DFT results

Task: estimate the HISS result for Zn2GaSn (#51).
Answer: computed bandgap 0.00 eV

Q: What does DFT (r2SCAN) give for CoCu (#51) (at 20 GPa)?
A: The computed bandgap is 0.00 eV.

Task: estimate the DD-PBE0 result for Mg2PN3 (#64).
Answer: computed bandgap 4.98 eV
In experiments on Mg2PN3 (Cmc21), the band gap is 5.0 eV (powder, diffuse reflectance).

Q: What does PBEsol+DMFT give for TiMoCo3Pt3 (#115) (-2.25% biaxial strain in the (001) plane)?
A: The computed bandgap is 0.00 eV.

Q: What does optB88-vdW give for Ba2ScBiHf2O9 (Cmmm)?
A: The computed bandgap is 2.11 eV.

Task: estimate the HISS+SOC result for W2N3 (#194) (+3.6% uniaxial strain along [0001], other dimensions held).
Answer: computed bandgap 0.00 eV

Task: estimate the hybrid DFT (HSE06) result for HfTiNi2Ge4 (#99).
Answer: computed bandgap 0.00 eV

Q: What does hybrid DFT (HSE06) give for Ru4Ni5 (#139) (on the lattice of Fe4Ni5) (remark: doubtful: it relaxed to a cell whose proportions differ from the given one's by over 8%)?
A: The computed bandgap is 0.00 eV.

Task: estimate the HSE06+D3 result for C12Cl8N4S2 (#12) (at 2 GPa).
Answer: computed bandgap 0.99 eV

Task: estimate the r²SCAN+D3(BJ) result for MgCdPb2O4 (#25).
Answer: computed bandgap 1.57 eV

Q: What does HSEsol give for Pt4Co4Ga (#139)?
A: The computed bandgap is 0.00 eV.

Q: What does DFT (PBEsol) give for YbPt5 (Cm) (+2% biaxial strain in the (001) plane, other dimensions held)?
A: The computed bandgap is 0.00 eV.

Q: What does B3PW91 give for LiHg2AlSe4 (#121)?
A: The computed bandgap is 1.90 eV.

Task: estimate the LAK result for hexagonal WC (P-6m2) (+1.5% uniaxial strain along [11-20]).
Answer: computed bandgap 0.00 eV
As measured, unstrained WC (P-6m2) has a band gap of 0 eV (a metal, no gap).

Q: What does GW (G0W0 from HSE06) give for ZrMoWO8 (#8) (-0.75% uniaxial strain along [010])?
A: The computed bandgap is 5.04 eV.

Task: estimate the DFT (LDA) result for CsNaI2O6 (Pm).
Answer: computed bandgap 3.10 eV

Q: What does SCAN give for LiAgAlInS4 (I-4) (+0.75% shear strain between [001] and [100])?
A: The computed bandgap is 2.29 eV.

Task: estimate the DFT (PBEsol) result for Sc3YN2 (#194) (+1.2% biaxial strain in the (0001) plane).
Answer: computed bandgap 0.00 eV

Q: What does hybrid DFT (HSE06) give for Cu2ZnSiS2Se2 (Fmm2)?
A: The computed bandgap is 2.01 eV.

Q: What does DFT (r2SCAN) give for KRb3Li4Te4 (#107) (-0.5% biaxial strain in the (001) plane)?
A: The computed bandgap is 2.90 eV.

Q: What does GAM give for Ge4Si5C3 (Pm) (at 12 GPa)?
A: The computed bandgap is 0.00 eV.

Q: What does hybrid DFT (HSE06) give for Hf3Ru4Zn (#166)?
A: The computed bandgap is 0.00 eV.

Task: estimate the DFT (r2SCAN) result for Ba3Sb2P4 (C2/c).
Answer: computed bandgap 0.34 eV

Task: estimate the HLE17 result for In2PbF4 (#139).
Answer: computed bandgap 2.10 eV

Task: estimate the rev-vdW-DF2 result for CuGaTe2 (#6) (-1.6% biaxial strain in the (001) plane).
Answer: computed bandgap 0.00 eV
Experimentally, unstrained CuGaTe2 (chalcopyrite, I-42d) has a band gap of 1.23 eV.

Q: What does DFT (r2SCAN) give for SrTiN2O8 (#15)?
A: The computed bandgap is 2.51 eV.

Q: What does MS2 give for Sr2Zn3Ga4Pb (#115)?
A: The computed bandgap is 0.00 eV.

Task: estimate the hybrid DFT (HSE06) result for MgCd2Te3 (#5).
Answer: computed bandgap 1.50 eV

Task: estimate the hybrid DFT (HSE06) result for Ni4Cu3 (I4/mmm) (+1.5% biaxial strain in the (001) plane, other dimensions held).
Answer: computed bandgap 0.00 eV

Task: estimate the RS-DDH result for BaGe7P12 (#148).
Answer: computed bandgap 1.47 eV
As measured, it has a band gap of 1.6 eV (powder, diffuse reflectance).

Q: What does hybrid DFT (HSE06) give for Pb2Hf7O16 (#148) (+3.6% shear strain between [1-100] and [0001])?
A: The computed bandgap is 4.48 eV.

Q: What does DFT (r2SCAN) give for SiTe2 (#205) (+1.6% uniaxial strain along [111])?
A: The computed bandgap is 0.00 eV.